DFT results

Au2Cu2TiS4 (space group I-42m)
functional: PBEsol
remark: without LO-TO splitting
highest optical phonon frequency at Γ: 407 cm-1

Pb₃S₂Cl₂ (space group C2/m)
functional: LDA
harmonic average of the effective mass of holes over crystal directions: 0.297 m_0
maximum phonon frequency at Γ (simulation cell): 246.2 cm-1

orthorhombic barium fluoride
functional: PBEsol
average volume per atom: 17.4 Å^3/atom
experiment: BaF2 (Fm-3m): volume 19.86 Å³/atom (diffraction)

In₇As₂Sb₅ (space group R3m), uniaxially strained by -0.75% along [11-20]
functional: PBEsol
mean lateral strain ε_lat: 0.233 %

Na2LiAgBe4Sb4 (space group C2/m)
functional: HSE06
remark: doubtful: it includes the strain energy of another functional's geometry
mixing energy relative to NaLiBe₂Sb₂ and NaAgBe₂Sb₂ in the P-3m1 structure: 3.295 meV atom⁻¹

YScO₂S (space group P4mm)
functional: HSE06
calculated bandgap energy: 4.41 eV

AlIn₂Se₂S₂ (space group C2/m)
functional: HSE06
calculated bandgap energy: 0.00 eV

Ti₃ZnAl₂ (space group P4/mmm)
functional: OFR2
near-Fermi-level density of states (DOS, window half-width ≈ 0.4 eV): 0.882 states/eV per atom